## CdPbSSe in P3m1, no. 156, Cd-site Tl (Tl$_{Cd}$), 1 in 9
rev-vdW-DF2 results
cell length a: 4.062 angstrom
lattice parameter c: 7.067 angstrom
mean dopant-site bond length (CN = 6): 2.964 angstrom
atomic volume change ΔΩ/Ω$_{0}$: 0.776 %

## IrCo$_{3}$ in P6$_{3}$/mmc, no. 194, Ir-site Pd (Pd$_{Ir}$), 1 in 6
GGA-PBE results
cell length a: 5.154 angstrom
lattice parameter c: 4.125 angstrom
mean dopant-site bond length (CN = 12): 2.587 angstrom
atomic volume change ΔΩ/Ω$_{0}$: 0.675 %

## CdHgSSe in P3m1
GGA-PBEsol results
cell length a: 4.234 angstrom
lattice parameter c: 6.924 angstrom
mass per unit volume: 6.551 g/cm³
mean nearest-neighbour (NN) spacing: 2.571 angstrom
mean Hg–neighbor distance (4 nearest neighbors): 2.613 angstrom

## phi-In$_{2}$Ag
GGA-PBE results
cell length a: 6.946 angstrom
lattice parameter c: 5.817 angstrom
mass per unit volume: 7.987 g/cm³
mean nearest-neighbour (NN) spacing: 2.971 angstrom
minimum nearest-neighbour distance: 2.909 angstrom
experiment: a = 6.881, c = 5.62 Å (diffraction)

## Zn$_{4}$Mg$_{2}$S$_{3}$Te$_{3}$ in P3m1, no. 156
GGA-PBEsol results
cell length a: 4.126 angstrom
lattice parameter c: 20.14 angstrom

## AlScY$_{2}$O$_{6}$ in R$\bar{3}$, no. 148
GGA-PBEsol results
cell length a: 5.464 angstrom
lattice parameter c: 13.04 angstrom
mass per unit volume: 5.109 g/cm³
mean nearest-neighbour (NN) spacing: 1.985 angstrom
minimum nearest-neighbour distance: 1.906 angstrom

## ordered Sn$_{0.125}$Si$_{0.375}$Ge$_{0.5}$ in R3m, no. 160, Sn-site Al (Al$_{Sn}$), 1 in 4
GGA-PBEsol results
cell length a: 3.988 angstrom
lattice parameter c: 39.64 angstrom
mean dopant-site bond length (CN = 4): 2.445 angstrom
atomic volume change ΔΩ/Ω$_{0}$: -1.425 %

## ordered Mg$_{0.5}$Zn$_{0.5}$O in Cm, no. 8
GGA-PBE results
cell length a: 21.63 angstrom
unit-cell parameter b: 3.299 angstrom
lattice parameter c: 5.692 angstrom

## ordered RbBr$_{0.5}$I$_{0.5}$ in P4/mmm, no. 123
GGA-PBEsol results
cell length a: 5.016 angstrom
lattice parameter c: 7.094 angstrom

## InSc$_{2}$Y$_{2}$N$_{5}$ in I4/mmm, no. 139
GGA-PBE results
cell length a: 3.346 angstrom
lattice parameter c: 23.63 angstrom

## WVCN in R3m, no. 160
GGA-PBEsol results
cell length a: 3.011 angstrom
lattice parameter c: 14.71 angstrom
mass per unit volume: 11.25 g/cm³
mean nearest-neighbour (NN) spacing: 2.057 angstrom
minimum nearest-neighbour distance: 1.968 angstrom

## ordered Ga$_{0.25}$Al$_{0.75}$, film, in (100) orientation,, about 13 Å thick ({211} on the underlying cubic axes)
GGA-PBE results
cell length a: 2.909 angstrom
unit-cell parameter b: 7.050 angstrom
mean nearest-neighbour (NN) spacing: 2.824 angstrom
thickness between the outermost atoms: 12.37 angstrom